First-principles data

Q: What does r²SCAN+rVV10 give for CS₁₄ (space group R-3m)?
A: The volume per atom is 25 Å³ per atom.
When CS14 (R-3m) is measured, the volume is 25.30 Å³/atom (diffraction).

Q: What does DFT (r2SCAN) give for CdCu₂SiSe₄ (space group Pmn2₁)?
A: The volume per atom is 22 Å³ per atom.

Q: What does DFT (r2SCAN) give for ReMo₅AsTe₇ (space group P-1)?
A: The volume per atom is 26 Å³ per atom.

Task: estimate the r²SCAN+U result for the strontium copper magnesium oxide SrCuMg₃₀O₃₂ (space group P4/mmm).
Answer: volume per atom 10 Å³ per atom

Q: What does r²SCAN+D4 give for alpha-arsenic telluride?
A: The volume per atom is 30 Å³ per atom.
When it is measured, the volume is 28.47 Å³/atom (diffraction).

Task: estimate the r²SCAN+rVV10 result for AgP3O8 (space group P-1).
Answer: volume per atom 12 Å³ per atom

Task: estimate the DFT (r2SCAN) result for Ge₇SiO₁₆ (space group Pmmm).
Answer: volume per atom 9 Å³ per atom

Task: estimate the r²SCAN+rVV10 result for the platinum telluride Pt₁₈Te₁₇ (space group Cm).
Answer: volume per atom 23 Å³ per atom

Task: estimate the r²SCAN+U result for the titanium tungsten oxide Ti₂WO₇ (space group C2/m).
Answer: volume per atom 13 Å³ per atom

Q: What does DFT (r2SCAN) give for the scandium hafnium tantalum nitride Sc₅HfTaN₈ (space group Immm)?
A: The volume per atom is 12 Å³ per atom.

Task: estimate the r²SCANh result for Cu₁₆SiB₁₅PSe₃₁ (space group P1).
Answer: volume per atom 17 Å³ per atom

Q: What does hybrid DFT (HSE06) give for Na₃BO₄ (space group P2₁/c)?
A: The volume per atom is 12 Å³ per atom.